* monoclinic SrHOI (C2/m), neutral O vacancy, 32-atom supercell: HSE03 calculated max. energy gap near EF 4.953 eV, calculated HOMO-LUMO gap 4.953 eV
* wadsleyite (Mg2SiO4), Ag substituting for Si, 1 of 8 replaced: HSE06 hybrid DFT calculated max. energy gap near EF 3.858 eV, calculated HOMO-LUMO gap 1.650 eV, total magnetization of the cell 3 μB, largest local spin magnetic moment μ_spin 0.702 μB [measured: undoped Mg2SiO4 (forsterite, Pnma): optical gap = 7.5 eV (single crystal, onset of absorption, possibly excitonic, band gap may be higher, optical transmission)]
* Ba3PbSn2O9 (P-3m1), neutral Ba vacancy (site 2 of 2), 30-atom cell: r2SCAN meta-GGA calculated max. energy gap near EF 0.372 eV, calculated HOMO-LUMO gap 0.000 eV
* NbOBrI2 (C2), Sn substituting for Nb, 16.7% Sn: DD-r²SCANH (remark: doubtful: differences from other cells or methods may come from unequal k-meshes, smearings or other settings) calculated max. energy gap near EF 1.357 eV
* cubic K4Ta3NbO12 (Im-3m): HSE06 hybrid DFT calculated max. energy gap near EF 3.333 eV, calculated HOMO-LUMO gap 3.333 eV
* monoclinic Ba3Sc2Bi4 (C2/m), neutral Sc-on-Bi antisite defect (3-fold site), 27-atom supercell: HSE06 hybrid DFT calculated max. energy gap near EF 0.609 eV, calculated HOMO-LUMO gap 0.609 eV, total magnetization of the cell 4 μB, largest local spin magnetic moment μ_spin 0.893 μB
* orthorhombic HfO2 (Pbcn), F substituting for O, 1 of 16 replaced: HSE06 hybrid DFT calculated max. energy gap near EF 6.079 eV, calculated HOMO-LUMO gap 0.000 eV [measured: undoped HfO2 (P21/c): band gap = 5.9 eV]
* orthorhombic SiSe2, Ru substituting for Si, 1 of 12 replaced: DFT (PBEsol) (remark: doubtful) calculated max. energy gap near EF 0.448 eV [measured: undoped SiSe2 (phase not stated): band gap = 2.4 eV]